First-principles data

[MACE-MPA-0 (machine-learned potential)] Mg2O4Si (Pbam, orthorhombic), external pressure of 7.5 GPa: V/N = 9 Å3/atom; vs expt.: Mg2O4Si (Pnma) at ambient pressure: volume 10.37 Å³/atom (295 K, diffraction)
[CHGNet 0.3.0 (machine-learned potential)] L12 Fe3Pt (Pm-3m, cubic): V/N = 13 Å3/atom; vs expt.: volume 12.97 Å³/atom (diffraction)
[PBE] AlCo6Ti (P4/mmm, tetragonal): V/N = 12 Å3/atom
[r2SCAN] BaBiHfNaO6 (F-43m, cubic), uniaxial strain ∥ [110]: -2.25%: V/N = 14 Å3/atom